Simulation summary

* orthorhombic Pt₅Ga₃ [Pbam], -2% axial strain in the [001] direction: rMS-RPBEl near-Fermi-level density of states (DOS, window half-width ≈ 0.4 eV) 0.283 states/eV per atom
* trigonal Ni₈AuCoSn₂ [P3m1]: DFT-LDA near-Fermi-level density of states (DOS, window half-width ≈ 0.4 eV) 1.190 states/eV per atom, near-EF spin polarization -25.39 %, highest spin moment of any atom 1.403 μ_B
* monoclinic TaMo₃Se₆Te₂ [Cm]: rev-vdW-DF2 near-Fermi-level density of states (DOS, window half-width ≈ 0.4 eV) 0.384 states/eV per atom
* orthorhombic BaAuSn [Pnma]: SG4 near-Fermi-level density of states (DOS, window half-width ≈ 0.4 eV) 0.567 states/eV per atom, energy relative to the P-6m2 phase -23.28 meV per atom
* orthorhombic PbSn₂HgSe₄ [Cmmm]: DFT (PBEsol) (remark: doubtful) near-Fermi-level density of states (DOS, window half-width ≈ 0.4 eV) 0.232 states/eV per atom
* TaMo3S8 [Imm2], at 3 GPa: optB88-vdW near-Fermi-level density of states (DOS, window half-width ≈ 0.4 eV) 0.271 states/eV per atom
* orthorhombic AsO₂ [Pmna], at 3 GPa: r2SCAN-L near-Fermi-level density of states (DOS, window half-width ≈ 0.4 eV) 0.021 states/eV per atom
* cubic PuIn₃ [Pm-3m]: LDA (VWN) near-Fermi-level density of states (DOS, window half-width ≈ 0.4 eV) 1.588 states/eV per atom, highest spin moment of any atom 5.096 μ_B
* trigonal Hf₃FeCo₂ [P-3m1]: TASK near-Fermi-level density of states (DOS, window half-width ≈ 0.4 eV) 0.412 states/eV per atom, near-EF spin polarization 34.74 %, highest spin moment of any atom 1.573 μ_B
* trigonal SbSe [P-3m1], in the unit cell of SbTe: rev-vdW-DF2 near-Fermi-level density of states (DOS, window half-width ≈ 0.4 eV) 0.276 states/eV per atom
* orthorhombic Lu₉ZnGa₂ [Cmmm], in the unit cell of Y₉ZnGa₂: r2SCAN meta-GGA near-Fermi-level density of states (DOS, window half-width ≈ 0.4 eV) 0.985 states/eV per atom
* CuSn3O4 [P4mm], -1% biaxial strain in the (001) plane: rev-vdW-DF2 near-Fermi-level density of states (DOS, window half-width ≈ 0.4 eV) 0.203 states/eV per atom, E(ε) − E(0) 2.130 meV per atom, ⟨σ∥⟩ (tension positive) -1.955 GPa
* Sn2N3O10 [Cm]: DFT (PBEsol) near-Fermi-level density of states (DOS, window half-width ≈ 0.4 eV) 0.228 states/eV per atom
* orthorhombic Mg₅Ag₆Al [Immm], in the unit cell of Mg₅Ag₆In: DFT (PBEsol) near-Fermi-level density of states (DOS, window half-width ≈ 0.4 eV) 0.273 states/eV per atom, Hill shear modulus 27.85 GPa, E_Hill 73.31 GPa, Hill-averaged Poisson ratio 0.316, polycrystalline longitudinal sound velocity 4.101 km/s, polycrystalline shear wave velocity 2.126 km/s
* Fe3Ga2Si4 [Cmcm], on the lattice of Fe3Al2Si4: HSE06 hybrid DFT near-Fermi-level density of states (DOS, window half-width ≈ 0.4 eV) 0.137 states/eV per atom
* monoclinic Sr₂W₃O₈ [C2/m]: HSE06 hybrid DFT (remark: doubtful: a missing or small moment may come from starting with too little spin, or none) near-Fermi-level density of states (DOS, window half-width ≈ 0.4 eV) 0.064 states/eV per atom
* tetragonal MnNi₂In₃ [P4/mmm], at 3 GPa: DFT (PBEsol) near-Fermi-level density of states (DOS, window half-width ≈ 0.4 eV) 0.536 states/eV per atom, highest spin moment of any atom 3.106 μ_B
* hexagonal W₃GaC₂ [P6₃/mmc]: HISS near-Fermi-level density of states (DOS, window half-width ≈ 0.4 eV) 0.470 states/eV per atom
* FeGe2 [P4/mmm], spins ferromagnetic: WC near-Fermi-level density of states (DOS, window half-width ≈ 0.4 eV) 0.560 states/eV per atom, near-EF spin polarization 16.47 %, highest spin moment of any atom 0.164 μ_B [expt.: FeGe2 (I4/mcm): ordered moment 1 μB (for Fe, 4.2 K, approximate)]
* MnIrZn4 [C2/m]: HSE06 hybrid DFT near-Fermi-level density of states (DOS, window half-width ≈ 0.4 eV) 0.165 states/eV per atom, highest spin moment of any atom 4.257 μ_B
* orthorhombic HfRuGe [Ima2]: r2SCAN+SOC near-Fermi-level density of states (DOS, window half-width ≈ 0.4 eV) 0.347 states/eV per atom
* tetragonal ZrTaV₄ [I-4m2]: r2SCAN meta-GGA (remark: doubtful: the average over energy may be far from the value at the Fermi level itself, and can even change the other way) near-Fermi-level density of states (DOS, window half-width ≈ 0.4 eV) 1.566 states/eV per atom
* tetragonal Ag₂AlO₄ [I4₁/a]: r2SCAN meta-GGA (remark: doubtful: the average over energy may be far from the value at the Fermi level itself, and can even change the other way) near-Fermi-level density of states (DOS, window half-width ≈ 0.4 eV) 0.509 states/eV per atom
* rhombohedral ordered In₂.₅Al₀.₅As₀.₅P₃.₅ [R3m], (0001) biaxial strain, ε = -2%: r2SCAN meta-GGA near-Fermi-level density of states (DOS, window half-width ≈ 0.4 eV) 0.167 states/eV per atom, E(ε) − E(0) 9.953 meV per atom, ⟨σ∥⟩ (tension positive) -3.293 GPa
* orthorhombic ordered InAs₀.₃₇₅Sb₀.₆₂₅ [C222]: DFT (PBEsol) near-Fermi-level density of states (DOS, window half-width ≈ 0.4 eV) 0.420 states/eV per atom
* ScMn2Ga5 [I4/mmm], spins ferromagnetic: DFT (PBEsol) near-Fermi-level density of states (DOS, window half-width ≈ 0.4 eV) 0.427 states/eV per atom, near-EF spin polarization -12.97 %, highest spin moment of any atom 2.189 μ_B
* Pd4In3Sn3 [Pm]: DFT (PBEsol) near-Fermi-level density of states (DOS, window half-width ≈ 0.4 eV) 0.373 states/eV per atom, E − E(P2/c ordering) -3.456 meV per atom
* Zr2W3TiC6 [P4mm]: DFT-LDA near-Fermi-level density of states (DOS, window half-width ≈ 0.4 eV) 0.384 states/eV per atom
* trigonal Hf₃SnS₅Te₃ [P3m1]: rev-vdW-DF2 near-Fermi-level density of states (DOS, window half-width ≈ 0.4 eV) 0.316 states/eV per atom
* rhombohedral Pt₃O₈ [R-3], biaxially strained by +2% in the (0001) plane, cell otherwise fixed: TM near-Fermi-level density of states (DOS, window half-width ≈ 0.4 eV) 0.672 states/eV per atom, E(ε) − E(0) 7.554 meV per atom, ⟨σ∥⟩ (tension positive) 5.904 GPa
* cubic Fe₁₃Sn₃ [Pm-3m]: r2SCAN meta-GGA near-Fermi-level density of states (DOS, window half-width ≈ 0.4 eV) 0.584 states/eV per atom, near-EF spin polarization -43.14 %, highest spin moment of any atom 2.893 μ_B
* VAu4 [C2/m]: DFT-LDA near-Fermi-level density of states (DOS, window half-width ≈ 0.4 eV) 0.814 states/eV per atom, highest spin moment of any atom 1.774 μ_B [expt.: VAu4 (I4/m): ordered moment 1 μB (for V, pulsed-field magnetization)]